First-principles data

Within GW (G0W0 from PBE), zinc-blende BeSe in #216 (at 3 GPa) is found to have a calculated smallest valence-to-conduction band gap at the same k-point of 6.056 eV. Experimentally, BeSe (zincblende, F-43m) at ambient pressure has a smallest direct gap of 5.5 eV (direct gap at zone centre).
GaAl2PSb2 in #8 was studied in DFT (r2SCAN), where its calculated smallest valence-to-conduction band gap at the same k-point equals 1.174 eV.
InAlN2 in #160 (+1.6% biaxial strain in the (0001) plane) was studied in DFT (r2SCAN), where its calculated smallest valence-to-conduction band gap at the same k-point equals 1.260 eV. Experimentally, Al0.5In0.5N (alloy, wurtzite, P63mc) has an optical gap of 2.56 eV (film, sputtered on sapphire, degenerate n-type 10^20-10^21 cm-3, Burstein-Moss shifted).
Within GW (G0W0 from PBE), cubic NaO4Cl in #216 is found to have a calculated smallest valence-to-conduction band gap at the same k-point of 7.680 eV.
MgZnSSe in #156 (at 3 GPa) was studied in HSE06@PBE, where its calculated smallest valence-to-conduction band gap at the same k-point equals 2.879 eV.
rock-salt BaSe in Fm-3m was studied in B3PW91, where its calculated smallest valence-to-conduction band gap at the same k-point equals 3.511 eV. Experiment gives it a smallest direct gap of 3.66 eV (NaCl type, single crystal, 2 K, direct gap at X point).
zinc-blende GaP (+0.5% biaxial strain in the (001) plane) was studied in DFT (PBE), where its calculated smallest valence-to-conduction band gap at the same k-point equals 1.797 eV. In the lab, unstrained GaP (F-43m) shows a smallest direct gap of 2.8 eV.
Within GLLB-SC, PtS in #131 (-0.5% uniaxial strain along [001]) is found to have a calculated smallest valence-to-conduction band gap at the same k-point of 1.360 eV. Experimentally, unstrained PtS (P42/mmc) has a band gap of 0.64 eV (thermal gap).
Within hybrid DFT (HSE06), SiGe in P-3m1 is found to have a calculated smallest valence-to-conduction band gap at the same k-point of 0.809 eV.
KNa2CuO2 in #107 was studied in hybrid DFT (HSE06), where its calculated smallest valence-to-conduction band gap at the same k-point equals 3.554 eV.
Within r²SCAN+rVV10, BN in #187 is found to have a calculated smallest valence-to-conduction band gap at the same k-point of 5.097 eV. In experiments on BN (hexagonal layered, P63/mmc), the smallest direct gap is 6.36 eV (film, 300 K, photocurrent excitation spectroscopy).
Within DFT (PBE), rock-salt MgSe in Fm-3m (+1.5% uniaxial strain along [110]) is found to have a calculated smallest valence-to-conduction band gap at the same k-point of 2.450 eV. Experimentally, unstrained MgSe (zinc blende, F-43m) has a band gap of 4.05 eV (300 K).
Within PBE0@PBE, rock-salt CaS in Fm-3m (-0.8% biaxial strain in the (111) plane) is found to have a calculated smallest valence-to-conduction band gap at the same k-point of 5.058 eV. In the lab, unstrained CaS (Fm-3m) shows a smallest direct gap of 5.3 eV.
Within DFT (PBEsol), CdGeO3 ilmenite in #148 (on the lattice of CdTiO3) is found to have a calculated smallest valence-to-conduction band gap at the same k-point of 1.464 eV.
Within DFT (PBEsol), hexagonal diamond Si (at 8 GPa) (remark: doubtful: the gap is so narrow that the bands may be crossed or inverted) is found to have a calculated smallest valence-to-conduction band gap at the same k-point of 1.161 eV. Measurements on Si (diamond, Fd-3m) at ambient pressure find a smallest direct gap of 3.4 eV (approximate).
Within DFT (PBEsol), InAl2N3 in P3m1 (on the lattice of GaAl2N3) is found to have a calculated smallest valence-to-conduction band gap at the same k-point of 1.494 eV.
half-Heusler TiPdGe (at 20 GPa) was studied in DFT (PBEsol), where its calculated smallest valence-to-conduction band gap at the same k-point equals 1.660 eV.
Within HSE06@PBE, rock-salt SrS in Fm-3m (+1.5% biaxial strain in the (111) plane) is found to have a calculated smallest valence-to-conduction band gap at the same k-point of 3.971 eV. Experiment gives unstrained SrS (NaCl structure, Fm-3m) a smallest direct gap of 4.83 eV (2 K, at X).
Within DFT (PBE), FeSi-type RuSi in #198 is found to have a calculated smallest valence-to-conduction band gap at the same k-point of 0.318 eV. In the lab, it shows a band gap of 0.26 eV (electrical transport).
ZnO in F-43m (+2% biaxial strain in the (001) plane, other dimensions held) was studied in PBE0@PBE, where its calculated smallest valence-to-conduction band gap at the same k-point equals 3.047 eV. As measured, unstrained ZnO (zinc blende, F-43m) has a band gap of 3.27 eV.
Within GW (G0W0 from PBE), 2H-SiC in #186 (+0.5% biaxial strain in the (10-10) plane) is found to have a calculated smallest valence-to-conduction band gap at the same k-point of 4.969 eV. Measurements on unstrained SiC (cubic, F-43m) find a smallest direct gap of 6.0 eV (300 K).
Within hybrid DFT (HSE06), MgZnTe2 in #115 (-0.5% biaxial strain in the (001) plane) is found to have a calculated smallest valence-to-conduction band gap at the same k-point of 2.501 eV.
Within HSE06@PBE, In2AlP3 in #44 is found to have a calculated smallest valence-to-conduction band gap at the same k-point of 2.116 eV.
Within PBE0, rock-salt SrTe is found to have a calculated smallest valence-to-conduction band gap at the same k-point of 3.910 eV. When SrTe (Fm-3m) is measured, the smallest direct gap is 3.6 eV (optical spectroscopy).
NaTaN2 in #166 was studied in DFT-LDA, where its calculated smallest valence-to-conduction band gap at the same k-point equals 1.803 eV.
Ga2AlPSb2 in #119 was studied in rSCAN, where its calculated smallest valence-to-conduction band gap at the same k-point equals 0.958 eV.
NaCl-type RbI was studied in hybrid DFT (HSE06), where its calculated smallest valence-to-conduction band gap at the same k-point equals 5.022 eV. Experimentally, it has a band gap of 6.1 eV (rocksalt).
rock-salt RbCl in Fm-3m was studied in PBE+D3(BJ), where its calculated smallest valence-to-conduction band gap at the same k-point equals 4.886 eV. As measured, it has a band gap of 8.3 eV.
wurtzite CdSe in P63mc was studied in HSE06@PBE, where its calculated smallest valence-to-conduction band gap at the same k-point equals 1.451 eV. In experiments on CdSe (P63mc), the band gap is 1.75 eV (n-type).
wurtzite HgSe was studied in B3LYP (remark: doubtful: the k-mesh, or the interpolation on it, may be too coarse), where its calculated smallest valence-to-conduction band gap at the same k-point equals 0.394 eV. In experiments on HgSe (F-43m), the band gap is 0.0 eV (zero-gap material).
MgZnO2 in #156 (+1.5% biaxial strain in the (0001) plane) was studied in GW (G0W0 from PBE), where its calculated smallest valence-to-conduction band gap at the same k-point equals 3.534 eV. As measured, MgZnO2 (alloy, P63mc) has a band gap of 4.5 eV (film).
CaMg2N2 in #164 was studied in GW (G0W0 from PBE), where its calculated smallest valence-to-conduction band gap at the same k-point equals 3.197 eV. In experiments on it, the band gap is 3.2 eV (trigonal P-3m1, powder, 300 K, diffuse reflectance).